Formula, Space group, System, Method, Remark, Calculated band gap [eV], measured
In2Ga5As7, I-4m2, -, HSE03+SOC, -, 0.65, -
TiMnRu2, P4/mmm, -, optB88-vdW+SOC, -, 0.00, -
Fr2LuAgBr6, Fm-3m, +0.75% uniaxial strain along [110], PBEsol, -, 2.74, -
1T-stannic selenide, P-3m1, +2.25% shear strain between [11-20] and [0001], HSE06+D3, "doubtful: the k-points may have missed a band edge, or a crossing of bands", 1.47, unstrained SnSe2 (P-3m1): band gap 1.02 eV
CaZrBi2, R-3m, -1.2% uniaxial strain along [1-100], HSE06, -, 0.00, -
PoTeSe4, P2/m, +5.4% shear strain between [100] and [010], r2SCAN+D3(BJ), -, 0.29, -
zinc gallium sulfide, P-42m, -, HSE06, -, 3.14, -
ordered Mg0.25Zn0.75S0.5Se0.5, R3m, "+1% uniaxial strain along [0001], other dimensions held", GW (G0W0 from r2SCAN), -, 2.86, -
NaTaOCl4, C2, -2.4% biaxial strain in the (100) plane, MS-PBEl, -, 2.97, -
CdZnSSe, P-4m2, -, CAM-B3LYP, -, 4.69, "Cd0.5Zn0.5S0.5Se0.5 (wurtzite, P63mc): band gap 2.43 eV (film, 300 K, optical transmission)"
VFeF6, R-3, -2% biaxial strain in the (0001) plane, PBEsol+SOC, -, 0.00, -
niobium monophosphide, R3m, on the lattice of ZrP, HSE06, -, 0.00, "unstrained NbP (I41md): band gap 0 eV (a metal, no gap)"
B3 beryllium telluride, -, +1% biaxial strain in the (111) plane, DD-PBE0, -, 2.71, unstrained BeTe (F-43m): band gap 2.8 eV
ZrRuRhGa, F-43m, +2.25% shear strain between [110] and [001], HSE06, -, 0.00, -
LaInS2, R-3m, -, HSE06, -, 0.62, -
RbBaHgBi, F-43m, on the lattice of KBaHgBi, HSE06, -, 1.02, -
Cs2NiO2, I4/mmm, -, HSE06, -, 3.91, -
ordered Ga0.75Al0.25As0.5Sb0.5, Pmm2, -, PBEsol, doubtful: the gap is so narrow that the bands may be crossed or inverted, 0.08, -
ordered Cd0.5Mg0.5S0.5Se0.5, Cm, -, evGW0@r2SCAN, -, 3.16, -
ordered Ge0.25Sn0.625Si0.125, Cmm2, -3% biaxial strain in the (001) plane, PBEsol, -, 0.00, -
SrPtH4, Immm, -, HSE06, -, 2.45, -
VZn3, Cmcm, -, r2SCAN+D3(BJ)-ATM, -, 0.00, -
Ga2AlTe3, C2/m, -1.2% uniaxial strain along [010], r2SCAN0, -, 2.82, -
Ba2LaTaO6, Fm-3m, -, HSE06, -, 4.99, -